magnesium oxide, (111) biaxial strain, ε = -2.4% by HSE06@PBE -> calculated smallest direct gap 6.569 eV [experimental value: unstrained MgO (Fm-3m): band gap = 7.8 eV (direct)]
monoclinic ordered Mo0.5W0.5S2 in C2/m, #12, (100) biaxial strain, ε = -0.5% by PBE+D3(BJ) -> hole mass (harmonic mean over directions) 0.710 m_e, energy relative to the unstrained cell 0.914 meV/atom, mean in-plane stress, positive in tension -1.491 GPa
orthorhombic CoFe in Cmmm, #65 by PET-OMat-S (machine-learned potential) -> energy relative to the Imma structure 22.48 meV/atom
InBAsP in Pmn21, -2.4% biaxial strain in the (001) plane, other dimensions held by DFT (PBEsol) (remark: doubtful: the gap is so narrow that the bands may be crossed or inverted) -> calculated smallest direct gap 0.099 eV
layered hexagonal aluminum nitride by DFT (PBE) (remark: without LO-TO splitting) -> highest zone-center phonon 682 cm-1 [experimental value: AlN (F-43m): highest zone-centre phonon = 646 cm⁻¹ (film, infrared spectroscopic ellipsometry)]
InGaO3 in R3c, +1.5% biaxial strain in the (0001) plane by DFT (PBEsol) -> volume 11.2 Å³/atom [experimental value: unstrained InGaO3 (P63/mmc): volume = 11.42 Å³/atom (diffraction)]
Sc6InB2Sb in P4/mmm by PET-OMAD-S (machine-learned potential) -> bulk modulus 82 GPa
tetragonal ordered SrZr0.5Ti0.5O3 in I4/m, #87 by r2SCAN meta-GGA -> calculated smallest direct gap 3.166 eV
InGaSe2 in P63mc by vdW-DF-cx (remark: without LO-TO splitting) -> highest zone-center phonon 268 cm-1
zinc-blende CdS in F-43m, at 1 GPa by DFT (PBEsol) -> calculated band gap 1.00 eV [experimental value: CdS (sphalerite, F-43m) at ambient pressure: band gap = 2.42 eV (298 K)]
monoclinic HfTiNbRuN4 in P2/m, #10 by PET-OMat-S (machine-learned potential) -> formation energy -0.97 eV/atom
monoclinic In2GeSiO7 in Cm, #8 by DFT-LDA (remark: doubtful) -> hole mass (harmonic mean over directions) 2.371 m_e
Pt3TeS2Se3, two-dimensional crystal by DFT-LDA -> calculated smallest direct gap 1.479 eV
Ga3AlP2As2 in Fmm2 by DFT (PBE) -> formation energy -0.42 eV/atom
orthorhombic CoAg3 in Cmmm, #65 by r2SCAN meta-GGA -> magnetic moment 0.47 μB/atom
rhombohedral La2Au4AgPb in R-3m, #166 by DFT (PBE) -> density of states within about 0.2 eV of the Fermi level 0.398 states/eV per atom